{"compound": "LuCoRh2B2", "space_group": "Cmmm", "method": "r2SCAN+rVV10", "mean atomic volume [A^3/atom]": 11.9}
{"compound": "tetragonal Ni₂Pd₂Be₃Al", "space_group": "P4/mmm", "method": "r2SCAN", "mean atomic volume [A^3/atom]": 10.7}
{"compound": "rhombohedral Rb₃(CO₃)F", "space_group": "R-3c", "method": "r2SCAN", "mean atomic volume [A^3/atom]": 18.7, "experiment": "volume 18.92 Å³/atom (diffraction)"}
{"compound": "trigonal CsSb₃Te₂", "space_group": "P-3m1", "method": "r2SCAN+rVV10", "mean atomic volume [A^3/atom]": 35.4}
{"compound": "hexagonal BaS", "space_group": "P6₃/mmc", "method": "r2SCAN", "mean atomic volume [A^3/atom]": 32.6, "experiment": "BaS (Fm-3m): volume 32.58 Å³/atom (diffraction)"}
{"compound": "NaCoO2", "space_group": "P63/mmc", "method": "r2SCAN+U", "mean atomic volume [A^3/atom]": 9.3}
{"compound": "tetragonal Na₂AgVSe₄", "space_group": "I-42m", "system": "treated as non-magnetic", "method": "r2SCAN+rVV10", "mean atomic volume [A^3/atom]": 22.7}
{"compound": "triclinic NaAlB₂O₅", "space_group": "P1", "method": "r2SCAN+rVV10", "mean atomic volume [A^3/atom]": 10.7}